DFT results

With HSE06@PBE, we obtain for SnSi4 (space group C2/m) a computed band gap of 0.81 eV.

With PET-OMAD-S+D3(BJ) (machine-learned potential), we obtain for anatase-type ZrO2 a cell volume per atom of 14.0 Å³ per atom. Measurements on ZrO2 (P21/c) find a volume of 11.74 Å³/atom (diffraction).

With DFT (PBE), we obtain for orthorhombic ordered W0.5Mo0.5Te2 (space group Pmmn) (remark: doubtful: it includes the strain energy of another functional's geometry) an enthalpy of formation of -0.15 eV/atom.

Calculations on trigonal ZnHg2S2Se (space group P3m1) (-2% uniaxial strain along [1-100]) with PET-OMat-S (machine-learned potential) yield a cell volume per atom of 25.6 Å³ per atom.

Calculations on tetragonal NbLaSr2O6 (space group P4/mmm) with DFT (PBEsol) yield a volumetric mass density of 5.292 g/cm3, a nearest-neighbor distance averaged over all atoms of 2.240 Å, a lattice parameter along the a axis of 4.288 Å, a lattice constant c of 8.585 Å and a mean distance between the lanthanum site and the 6 closest atoms of 2.230 Å.

Calculations on monoclinic CuCsH2O2 (space group C2) with MACE-MPA-0+D3(BJ) (machine-learned potential) (remark: without LO-TO splitting) yield a highest optical phonon frequency at Γ of 3556 cm⁻¹.

With DFT (r2SCAN), we obtain for monoclinic V2CoCuO7 (space group C2) a largest on-site spin moment of 2.650 μ_B.

Calculations on monoclinic ordered Ge1.5Si1.5N4 (space group Cc) (+1% biaxial strain in the (010) plane) with DFT (PBE) yield an effective mass of electrons of 0.36 mₑ.

Calculations on tetragonal CoRu7 (space group P4/mmm) (+1.6% uniaxial strain along [001], other dimensions held) with DFT (PBE) yield an average DOS within approximately ±0.2 eV of the Fermi level of 1.139 states/eV per atom.

With WC, we obtain for orthorhombic Ga3PAsSb (space group Imm2) (remark: doubtful: the gap is so narrow that the bands may be inverted) a directional harmonic mean hole mass ⟨1/mh*⟩⁻¹ of 0.050 mₑ.

Calculations on rhombohedral ordered Si0.5Sn0.5 (space group R3m) (-1% biaxial strain in the (0001) plane) with DFT (PBEsol) yield a lattice parameter along the a axis of 4.171 Å, a lattice constant c of 42.11 Å, a volumetric mass density of 4.610 g/cm3, a nearest-neighbor distance averaged over all atoms of 2.514 Å, a shortest Sn–neighbor distance in the first coordination shell of 2.570 Å and a d_max from Sn to its first coordination shell of 2.803 Å.

Calculations on VSnS4 (space group P-3m1) (+2% uniaxial strain along [1-100]) with r2SCAN+rVV10 yield a net spin moment of 0.17 Bohr magnetons per atom.

Calculations on rhombohedral ZrCdO3 (space group R3c) (+1% biaxial strain in the (10-10) plane, other dimensions held) with DFT-LDA yield a computed band gap of 2.43 eV.

With DFT (PBEsol), we obtain for trigonal Ga2Al3YN6 (space group P3m1) (-2.4% biaxial strain in the (0001) plane) an out-of-plane strain ε⊥ for the (0001) orientation of 0.773 %.

Calculations on trigonal ScLuO3 (space group P3m1) with SevenNet-0 (machine-learned potential) yield an elastic stiffness coefficient c11 of 258.8 GPa, an elastic stiffness coefficient c12 of 169.3 GPa, an elastic stiffness coefficient c13 of 115.0 GPa, an elastic stiffness coefficient c33 of 169.5 GPa and an elastic stiffness coefficient c44 of 73.58 GPa.

With DFT (r2SCAN), we obtain for tetragonal VNb4N5 (space group I4/mmm) an enthalpy of formation of -1.15 eV/atom.

Calculations on trigonal AlBNP (space group P3m1) with PET-OMat-S (machine-learned potential) (remark: without LO-TO splitting) yield a highest optical phonon frequency at Γ of 841 cm⁻¹.

With DFT (PBEsol), we obtain for LaScO3 (space group P3m1) an effective mass of electrons of 1.01 mₑ.

With DFT (PBEsol), we obtain for rhombohedral ordered Ge0.2Si0.8 (space group R3m) (+1% uniaxial strain along [0001]) a lattice parameter along the a axis of 3.866 Å, a lattice constant c of 47.88 Å, a volumetric mass density of 2.973 g/cm3, a nearest-neighbor distance averaged over all atoms of 2.369 Å, a shortest Si–neighbor distance in the first coordination shell of 2.362 Å and a d_max from Si to its first coordination shell of 2.415 Å.

Calculations on a sheet of VSe2 with PW91 yield a spin polarization P close to the Fermi level of -13.64 %.

With SevenNet-l3i5 (machine-learned potential), we obtain for Zn4TeSeS2 (space group Cm) a cell volume per atom of 23.4 Å³ per atom.

Calculations on cubic In4AsN3 (space group P-43m) with DFT (PBE) yield a cell volume per atom of 18.9 Å³ per atom.

Calculations on CuPt-ordered InGaP2 (space group R3m) with MACE-MPA-0+D3(BJ) (machine-learned potential) yield a cell volume per atom of 23.1 Å³ per atom.

Calculations on hexagonal Co6MoAl (space group P-6m2) with DFT (PBE) yield an enthalpy of formation of -0.09 eV/atom.